Simulation summary

When NH4InBr4 in I41/a is calculated with r2SCAN+rVV10, the volume is 21.2 Å³ per atom.
We ran r2SCAN+rVV10 on CsLiS in P4/nmm and found that its volume is 25.4 Å³ per atom.
We ran DFT-r2SCAN on GaZn₂Cu₆ in C2/m and found that its volume is 12.2 Å³ per atom.
When PdK₃H₃ in P4₂/mnm is calculated with DFT-r2SCAN, the volume is 21.1 Å³ per atom. In experiments on it, the volume is 21.54 Å³/atom (diffraction).
We ran DFT-r2SCAN on PtRu₅Nb₄ in C2/m and found that its volume is 15.5 Å³ per atom.
When SnSrN in P4/nmm is calculated with DFT-r2SCAN, the volume is 21.2 Å³ per atom.
When BaLaAgCl6 in P-31c is calculated with r2SCAN+rVV10, the volume is 31.8 Å³ per atom.
When K2RhCl2F4 in I4/mmm is calculated with DFT-r2SCAN, the volume is 19.4 Å³ per atom.
We ran DFT-r2SCAN on K3VO(CO3)(O2)2 in Cm and found that its volume is 14.8 Å³ per atom. In experiments on it, the volume is 15.14 Å³/atom (296 K, diffraction).
We ran DFT-r2SCAN on ZnAu₆Mg₂ in P4₂/mnm and found that its volume is 16.9 Å³ per atom.
We ran DFT-r2SCAN on GaTiPt₂ in P6₃/mmc and found that its volume is 16.0 Å³ per atom.
When Zr₇MnCs₃Cl₂₀ in R3̄c is calculated with r2SCAN+rVV10, the volume is 26.7 Å³ per atom.